[r2SCAN+U] Na1 O4 V2 (Pmmn): G = 43 GPa, modulus of elasticity = 109 GPa
[r2SCAN] (010) Al1 Co1 Si1 surface (P2_1/m), spin-unpolarized: workfunction = 4.85 eV
[r2SCAN] sodium indate (NaInO2) (R-3m), (10-14)-oriented surface: ionization potential (IP) = 5.27 eV
[HSE06 (on a learned potential's structures, which DFT didn't relax again where its forces were small, with any size correction from that potential's own relaxations, and in HSE06's lattice)] 2H-barium manganite (P6_3/mmc), ion: O, by: vacancy, directions: 3: V_O diffusion barrier E_mig for transport in all three directions at the HSE06 level = 2.63 eV
[r2SCAN] C16 Sc1 Ta8 Ti7 (P-1): bulk modulus B_0 = 291 GPa
[r2SCAN] X2 phase yttrium orthosilicate: average volume per atom = 13.4 Å3/atom; vs expt.: volume 13.32 Å³/atom (diffraction)
[r2SCAN] lithium iridate (Li2IrO3) (P-1): bulk modulus B_0 = 129 GPa; vs expt.: Li2IrO3 (C2/m): bulk modulus 106 GPa (single crystal, synchrotron single-crystal XRD to 3.8 GPa)
[HSE06] Al1 O6 Y3 (R-3): E_form = -3.54 eV/atom
[r2SCAN] Na9ScMo6O24 (R-3): net magnetization = 0.00 μB per atom
[r2SCAN] C32 Hf16 Mo16 N1 (R3m), spin-unpolarized: average volume per atom = 11.4 Å3/atom
[HSE06 with spin-orbit coupling where it matters, at 300 K] half-Heusler titanium nickel tin: HSE06 hole DOS mass = 3.86 m_e
[r2SCAN] (130) C2 Si1 V5 surface (Cmcm): E_surf = 2.25 J/m2
[vdW-DF3-opt2] silicon monoselenide (SiSe) (Pnma): net magnetization = 0.00 μB per atom
[r2SCAN+rVV10] BaSrZnP2 (Cmc21): theoretical band-gap energy = 0.21 eV
[r2SCAN] LiIrAl2 (Fm-3m), (331) surface: E_surf = 1.48 J/m2
[r2SCAN] Pb2SbI (R-3m), (0001) surface (remark: on the Pb side of (0001), next to Pb and Sb): r²SCAN barrier height E_b for dissociative chemisorption of gaseous H2 = 1.721 eV, r2SCAN transition-state energy for H2 dissociation = 1.72 eV
[HSE06] Ga2 Si1 Te1 (I-42d): theoretical band-gap energy = 1.45 eV
[r2SCAN+rVV10] Ta3In (P4/mmm): E_form = -0.01 eV/atom
[r2SCAN+rVV10] Ir1 Se1 Sn1 (P2_1/c): D_calc = 10.69 g/cc, energy relative to competing phases = 1 meV/atom, cohesive energy E_c = 5.01 eV/atom
[evGW0 from r2SCAN] As1 Se3 Tl1 (P2_1): lowest direct quasiparticle bandgap at the evGW₀ level = 2.05 eV
[r2SCAN] ordered Hf0.5Zr1.5N (P-3m1): elongation of the crystal's equilibrium form = 1.07, Wulff shape flatness = 1, ⟨γ⟩_Wulff = 1.74 J/m2, E_form (5 nm NP) = -1.109 eV/atom, Wulff shape sphericity Ψ = 0.89
[HSE06] C2 F1 K1 O4 Sn1 (P2_1/c): theoretical minimum direct band gap = 3.82 eV
[r2SCAN] Al2 Ge1 Mg1 N4 (I-42m): E_b (hydrogenic donor) = 77.1 meV, orbit radius of a donor electron in the hydrogenic model = 11.2 Å, static dielectric constant for point-charge screening = 8.3
[r2SCAN] (102) Ga1 In1 Te1 surface (P2_1/m): E_surf = 0.23 J/m2
[r2SCAN] CrGeO2 (R-3m), (001) surface: workfunction = 4.53 eV
[r2SCAN] Pd2BiTe (P-6m2): E_ads(O) from r2SCAN = 1.87 eV, ΔE_ads(CO) at the r²SCAN level = -1.21 eV, difference in adsorption energy (O minus CO) at the r2SCAN level = 3.077 eV
[RPBE] MgTe (F-43m), (110) surface: DFT-RPBE adsorption energy E_ads of H = 1.74 eV
[r2SCAN] Hf1 Pt2 Si1 (Cmcm): D_calc = 15.59 g/cc, energy relative to competing phases = 12 meV/atom, cohesive energy E_c = 6.69 eV/atom, N(E_F) = 0.34 per eV per atom
[r2SCAN+rVV10] Ni1 Sn1 Tm1 (Pnma): bulk modulus B_0 = 107 GPa
[r2SCAN] ordered FeGa0.5Al0.5 (Pmmm): minimum site-exchange energy of two unlike atoms = -0.05 eV
[a search for surface states (r2SCAN)] Cu3 Er3 Sb4 (I-43d) (remark: may differ on a face or cut of like energy; a narrow gap among heavy atoms, without spin-orbit coupling; 4f levels left out): theoretical intrusion of empty surface bands into the bulk gap = 0.00 eV, theoretical energy by which filled surface states extend into the bandgap = 0.40 eV, theoretical energy range of the band gap covered by surface states = 0.40 eV
[r2SCAN] pyrochlore neodymium zirconate: clamped-ion permittivity ε_∞ computed with the r2SCAN functional = 4.44